{"formula": "WMgO4", "sg": "I4_1/a", "xc": "r²SCAN", "formation enthalpy [eV atom⁻¹]": -2.54, "experimental value": "WMgO4 (P2/c): formation enthalpy -1515.9 kJ/mol (298.15 K, emf)"}
{"formula": "AlIn2As2Sb", "sg": "I-4m2", "xc": "PET-MAD-S 1.6 (machine-learned potential)", "single-crystal elastic constant C44 [GPa]": 36.26, "polycrystalline Poisson's ratio ν (Hill average)": 0.290, "Vickers hardness H_V from an empirical formula [GPa]": 4.164, "longitudinal wave velocity of the polycrystalline aggregate [km/s]": 4.253, "aggregate shear-wave velocity V_S [km/s]": 2.314, "Debye temperature from elastic wave velocities [K]": 251.9}
{"formula": "Cd4MgS3Te2", "sg": "R3m", "xc": "r²SCAN", "average volume per atom [A^3/atom]": 28.8}
{"formula": "Zn3S2Te", "sg": "I-4m2", "xc": "PET-OMat-S (machine-learned potential)", "average volume per atom [A^3/atom]": 23.1}
{"formula": "Ta4TiW5", "sg": "P4/mmm", "xc": "GGA-PBEsol", "bulk elastic modulus [GPa]": 251}
{"formula": "ordered Au5Sn0.5Ge0.5", "sg": "P-1", "xc": "vdW-DF-cx", "remark": "doubtful: it includes the strain energy of another functional's geometry", "formation enthalpy [eV atom⁻¹]": 0.00}
{"formula": "RuAl", "sg": "Cmme", "xc": "HSE", "calculated band-gap energy [eV]": 0.00, "experimental value": "RuAl (Pm-3m): band gap 0 eV (metallic, no gap)"}
{"formula": "In3Hg3As2PSe3", "sg": "Cm", "case": "+3% (010) biaxial strain", "xc": "r²SCAN", "unit-cell edge length a [Å]": 7.678, "lattice parameter b [Å]": 12.61, "unit-cell parameter c [Å]": 7.742, "crystal density [g/cm3]": 6.403, "mean nearest-neighbor separation [Å]": 2.605, "shortest P–X distance (X in the first shell) [Å]": 2.516}
{"formula": "fluorite CaF2", "case": "under uniaxial strain of +0.75% in the [110] direction", "xc": "GGA-PBEsol", "total energy per atom referenced to zero strain [meV atom⁻¹]": 0.224, "axial stress under uniaxial loading (tensile positive) [GPa]": 0.720}
{"formula": "LiO2Cl", "sg": "Cmcm", "xc": "AK13", "remark": "doubtful", "reciprocal of the direction-averaged inverse hole effective mass [m0]": 5.297}
{"formula": "SnCdCu2Te4", "sg": "I-42m", "case": "under uniaxial strain of +0.75% in the [100] direction", "xc": "PET-MAD-S 1.6 (machine-learned potential)", "average volume per atom [A^3/atom]": 30.4}
{"formula": "In2GaAl2N5", "sg": "R3m", "case": "-1% uniaxial strain along [1-100]", "xc": "GGA-PBEsol", "total energy per atom referenced to zero strain [meV atom⁻¹]": 0.838, "axial stress under uniaxial loading (tensile positive) [GPa]": -2.114}
{"formula": "Tl3CuSb2Te2", "sg": "P-4m2", "xc": "SOGGA", "near-Fermi-level density of states (DOS, window half-width ≈ 0.2 eV) [states/eV per atom]": 0.148}
{"formula": "SnSi4C", "sg": "Cm", "xc": "HSE12s", "near-Fermi-level density of states (DOS, window half-width ≈ 0.4 eV) [states/eV per atom]": 0.163}
{"formula": "1T-VS2", "case": "[11-20]–[0001] shear strain: +2.25%", "xc": "PBEsol+DMFT", "largest local d moment surviving at long times in the paramagnet [Bohr magnetons]": 0.449, "maximum instantaneous local moment of a d shell [Bohr magnetons]": 1.835, "m*/m_band": 1.438}
{"formula": "AlGa2PSb2", "sg": "P3m1", "case": "under uniaxial strain of +0.75% in the [1-100] direction", "xc": "r²SCAN-L", "near-Fermi-level density of states (DOS, window half-width ≈ 0.2 eV) [states/eV per atom]": 0.035}